With DFT (PBEsol), we obtain for the (112̄0) face of MnSb (manganese monoantimonide) (P6₃/mmc) (d_slab = 4.0 Å) a work function of 4.53 eV.
Calculations on the (0001) surface of Li2MgPb (P63/mmc) (13.0 Å film) with DFT (PBE) (remark: doubtful: the k-mesh, or the interpolation on it, may be too coarse) yield a work function of 2.72 eV.
Calculations on the (010) face of WP₂ (tungsten diphosphide) (Cmc2₁) (d_slab = 5.6 Å) with DFT (PBE) yield a work function of 5.10 eV.
Calculations on the (100) face of CoNiSi₄ (Pmmn) (d_slab = 5.7 Å) with DFT (LDA) yield a work function of 5.14 eV.
Calculations on a 2D slab of TlH with DFT (PBE) yield a work function of 4.01 eV.
Calculations on the (110) face of TaNbC₂ (P4/mmm) (d_slab = 11.1 Å) with DFT (PBEsol) yield a work function of 3.71 eV.
Experimentally, CoSi2 (Fm-3m) has a work function of 4.55 eV (polycrystal). With DFT (LDA), we obtain for the (11-20) surface of CoSi2 (P-3m1) (4.2 Å film) a work function of 4.88 eV.
As measured, FeTe (P4/nmm) has a work function of 4.43 eV (film, 10 layers, (001) face, UPS). With DFT (LDA), we obtain for the (112̄0) face of NiAs-type iron monotelluride (d_slab = 4.0 Å) a work function of 4.57 eV.
With DFT (PBE), we obtain for the (112̄0) face of NbSiC₂ (P3m1) (d_slab = 6.4 Å) a work function of 3.97 eV.
With DFT (PBEsol), we obtain for the (110) surface of fluorite-type ScH2 (Fm-3m) (8.4 Å film) a work function of 2.25 eV.
With DFT (PBE), we obtain for the (010) face of HfTiN₂ (Pmmn) (d_slab = 4.4 Å) a work function of 2.78 eV.
Measurements on TiN (Fm-3m) find a work function of 3.74 eV (approximate value). With DFT (PBE), we obtain for the (001) face of rock-salt titanium mononitride (d_slab = 4.2 Å) a work function of 2.62 eV.